First-principles data

Experiment gives YAl3(BO3)4 (R32) an optical gap of 7.29 eV (vacuum-ultraviolet transmission cutoff). According to r2SCAN+D3, YAB (YAl3(BO3)4) [R32] has a calculated smallest direct band-gap energy E_g,dir of 6.18 eV.

According to PBE, zircon-type NdVO4 (remark: the highest of several in any direction) has a longitudinal optical phonon frequency at the Γ point of 915 cm-1.

In the lab, FeBr2 (P-3m1) shows a saturation moment per atom of 1.416 μB (in a saturating field, 4.2 K, magnetization above the metamagnetic transition at 3.15 T). At the revPBE level, FeBr2 [P-3m1] (remark: it relaxed far from the starting structure) shows a net magnetization of 1.33 μB per atom.

Experimentally, ZnCr2O4 (Fd-3m) has a highest zone-centre phonon of 688 cm⁻¹ (cubic spinel, single crystal, 300 K, Raman scattering). According to LAK, spinel ZnCr2O4 (remark: without LO-TO splitting) has a highest phonon wavenumber at q = 0 (without LO–TO splitting) of 676 cm-1.

Measurements on TlAsS2 (P21/c) find a band gap of 1.8 eV (lorandite). At the HSE06 level, lorándite TlAsS2 (r2SCAN+rVV10 optimized structure) shows a calculated bandgap of 2.18 eV.

As measured, HfO2 (P21/c) has a formation enthalpy of -1144.7 kJ/mol (monoclinic, 298 K). According to PBEsol, monoclinic HfO2 [P21/c] has a ΔH_f of -3.56 eV atom⁻¹.

According to optB88-vdW, t-Na3SbS4 (remark: without LO-TO splitting) has a highest phonon wavenumber at q = 0 (without LO–TO splitting) of 368 cm-1.

In the lab, MgO (Fm-3m) shows a static permittivity of 9.65 (cubic, 298 K). According to r2SCAN+D3, MgO [Fm-3m] has a static k value of 9.3.

At the PET-OMATPES (a learned potential that was trained on r2SCAN), at its own relaxed structure and not DFT's level, Heusler Pd2TiIn shows an average volume per atom of 16.5 Å^3/atom.

At the optB86b-vdW level, rock-salt VO [Fm-3m] shows a spin moment at the V site of 1.07 Bohr magnetons.

At the r2SCAN+D3 level, CsLu7Se11 [Cmce] shows a ΔH_f of -2.09 eV atom⁻¹.

At the r2SCAN level, orthorhombic ZnSb [Pbca] shows an elastic constant C33 of 104 GPa, an elastic constant C44 of 23.0 GPa and an elastic constant C66 of 37.6 GPa.